First-principles data

Task: estimate the DFT-PBE result for zinc-blende ZnSe(110) surface (film thickness 12.0 Å).
Answer: EA 4.10 eV
As measured, it has an electron affinity of 4.12 eV ((110) face, photoemission ionisation energy minus band gap).

Q: What does DFT-PBE give for the (11-20) surface of CuPt-ordered InAlP2 [R3m] (6.1 Å film)?
A: The computed minimum direct band gap is 0.680 eV.
Experimentally, In0.5Al0.5P (zincblende random alloy, F-43m) has a smallest direct gap of 2.6 eV (film, low-temperature optical absorption).

Task: estimate the DFT (LDA) result for rhombohedral ordered PbSe0.5Te0.5(11-20) surface [R-3m, #166] (film thickness 8.8 Å).
Answer: nearest-neighbor distance averaged over all atoms 2.877 Å, film thickness measured between the outermost atomic centers 6.818 Å and shortest nearest-neighbor distance 2.831 Å

Task: estimate the DFT-r2SCAN result for orthorhombic IrTiSi2(100) surface [Pmn21, #31] (film thickness 7.9 Å).
Answer: work function 4.76 eV

Task: estimate the DFT-PBEsol result for N substituting for O (site 2 of 4) in HfZrO4 [P21] (6.25% N).
Answer: computed widest gap in the density of states around EF 2.434 eV and computed E_LUMO − E_HOMO 0.468 eV

Q: What does DFT-HSE06 give for a (001) slab of TiO2 (thickness ≈ 9 Å, S substituted for the outermost O)?
A: The computed band gap is 3.17 eV.

Task: estimate the PBE+D4 result for Cu [Fm-3m].
Answer: density of electronic states g(E) within roughly 0.4 eV on either side of the Fermi level 0.280 states/eV per atom

Task: estimate the HSE06@PBE result for zinc-blende GaN(110) surface [F-43m, #216] (film thickness 9.5 Å).
Answer: computed band gap 2.83 eV
Experiment gives bulk GaN (zincblende, F-43m) a band gap of 3.3 eV (0 K, direct).

Task: estimate the PW91 result for a phosphorus-on-silicon substitution (site 2 of 4) in tetragonal CSi7 [P-4m2, #115] (1 out of 28).
Answer: density of electronic states g(E) within roughly 0.4 eV on either side of the Fermi level 0.117 states/eV per atom

Task: estimate the DFT-HSE06 result for monoclinic CoIn2Na3O6(010) surface [C2/m, #12] (film thickness 9.4 Å).
Answer: VBM depth below vacuum 5.60 eV

Q: What does PBE0 give for tetragonal CdMgGe2As4 [I-4, #82] (remark: doubtful: it includes the strain energy of another functional's geometry)?
A: The mixing enthalpy with respect to I-42d CdGeAs2 and I-42d MgGeAs2 is -4.230 meV per atom.

Q: What does rev-vdW-DF2 give for trigonal Sc2YN3 [P-3m1, #164]?
A: The density of electronic states g(E) within roughly 0.4 eV on either side of the Fermi level is 0.037 states/eV per atom.

Q: What does DFT-PBEsol give for orthorhombic ordered Sn0.5Si0.5O2(010) surface [Cmmm, #65] (film thickness 6.4 Å)?
A: The nearest-neighbor distance averaged over all atoms is 1.848 Å, the film thickness measured between the outermost atomic centers is 5.800 Å and the shortest nearest-neighbor distance is 1.733 Å.

Q: What does revPBE give for Cl substituting for S (site 2 of 5) in a sheet of Hf2Zr3S10 (1 in 20) (remark: doubtful: it includes the strain energy of another functional's geometry)?
A: The substitution energy is -0.23 eV.

Q: What does DFT-PBEsol give for orthorhombic Cs6Cl5Br [Cmmm, #65]?
A: The formation energy is -1.99 eV atom⁻¹.

Q: What does DFT-PBEsol give for tetragonal Ba2CaNBi [P4/mmm, #123] (remark: doubtful: the cell and its end members may not have kept one structure)?
A: The mixing enthalpy with respect to Pm-3m Ba3NBi and Pm-3m Ca3NBi is 53.16 meV per atom.